First-principles data

Cs2Zn(N3)4 in I-42m
functional: r²SCAN
calculated smallest direct gap: 4.34 eV

GaPN2 in Cc
functional: HSE
calculated smallest direct gap: 3.82 eV
mass per unit volume: 4.02 g/cm³

TiFeS in F-43m
functional: HSE
calculated smallest direct gap: 2.82 eV
mass per unit volume: 5.91 g/cm³

Zr2Pt2GaBi in P-4m2
functional: r²SCAN
calculated smallest direct gap: 0.82 eV

LiAs3O4Cl2 in Cc
functional: r2SCAN+rVV10
calculated smallest direct gap: 3.23 eV

AlNaSe2 in I-42d
functional: HSE
calculated smallest direct gap: 3.68 eV

Hg2BiF5 in Pmc21
functional: HSE
calculated smallest direct gap: 3.65 eV

AgTe2 in C2
functional: r²SCAN
calculated smallest direct gap: 1.10 eV

AlAsS4 in I-4
functional: HSE
calculated smallest direct gap: 2.84 eV

Ga4SiP2S in I-4
functional: HSE
calculated smallest direct gap: 1.73 eV

AlRbBr3 in P21/c
functional: r²SCAN
calculated smallest direct gap: 4.21 eV

KCsCl2F4 in R-3m
functional: HSE
calculated smallest direct gap: 5.43 eV
mass per unit volume: 2.42 g/cm³

IrSiS in P21/c
functional: HSE
calculated smallest direct gap: 1.94 eV

NiRb2Cl6 in Fm-3m
functional: r2SCAN+rVV10
calculated smallest direct gap: 0.72 eV

BiRhZr in F-43m
functional: HSE
calculated smallest direct gap: 1.81 eV

MgSiN2 (magnesium silicon nitride) in Pmc21
functional: r²SCAN
calculated smallest direct gap: 3.89 eV
measured: MgSiN2 (Pna21): smallest direct gap = 6.35 eV (film, optical transmittance)